First-principles data

With PBEsol, we obtain for the (10-10) surface of CsBr [P63/mmc] (12.9 Å film) a surface energy of 0.14 J/m^2.
Calculations on neutral interstitial selenium in ordered Cd0.6Hg0.4Se [Cm, monoclinic] (30-atom cell, μi = μi(pure element)) with PBEsol yield a defect formation energy of 1.37 eV.
With PET-OMat-S (machine-learned potential), we obtain for Ir2Ni3Pt9Ag2 [I4/mmm] a B0 of 209 GPa.
Calculations on a (0001) slab of TaSn2 intermetallic [P6222, hexagonal] (12.3-Å-thick slab) with LDA yield a work function of 4.47 eV.
Calculations on InAl2P2As [Cm, monoclinic] with HSE06 yield an E_form of -0.57 eV/atom.
With DD-r2SCANH, we obtain for a sulfur substitutional on tellurium in chalcopyrite CuInTe2 (substituted fraction x = 1/16) a calculated largest spacing between adjacent energy levels near the Fermi level of 0.826 eV and a calculated E_gap (HOMO-LUMO) of 0.826 eV. As measured, undoped CuInTe2 (I-42d) has a band gap of 0.95 eV.
Calculations on V3Mn2ReCo3Pt3 [P-1, triclinic] with r2SCAN (remark: doubtful) yield a density of states within about 0.4 eV of the Fermi energy of 0.706 states/eV per atom, a degree of spin polarisation around EF of -37.90 %, a shear modulus (VRH average) of 106.8 GPa, an isotropic Young's modulus in the Voigt–Reuss–Hill (VRH) scheme of 268.1 GPa, a max. atomic spin moment ms of 3.554 Bohr magnetons and a ΔE_mix vs. Pmmm VMnCoPt and Pmmm VReCoPt of 1.556 meV per atom.
Calculations on a (0001) slab of beryllium oxide BeO [P63/m, hexagonal] (6.9-Å-thick slab) with HSE06 yield a nearest-neighbor distance averaged over all atoms of 1.547 Å, a height difference between the highest and lowest nuclei in the film of 5.460 Å and a minimum interatomic distance of 1.505 Å.
With r2SCAN+SOC, we obtain for a (1 0 0) slab of PtAu intermetallic [Cmmm, orthorhombic] (9.7-Å-thick slab) (remark: doubtful) a density of states within about 0.2 eV of the Fermi energy of 0.746 states/eV per atom.
Calculations on the lutetium scandium indium oxide Lu2Sc2In2O [Fmmm, orthorhombic] with PBEsol (remark: doubtful: it relaxed to a cell whose proportions differ from the given one's by over 8%) yield a density of states within about 0.4 eV of the Fermi energy of 0.512 states/eV per atom.
With HISS, we obtain for a (1 0 0) slab of Mg2Ag2In intermetallic [P4/mbm, tetragonal] (7.5-Å-thick slab) a work function of 3.82 eV.
Calculations on Mg2Zn3S4O [C2, monoclinic] with PBEsol yield an E_form of -1.22 eV/atom.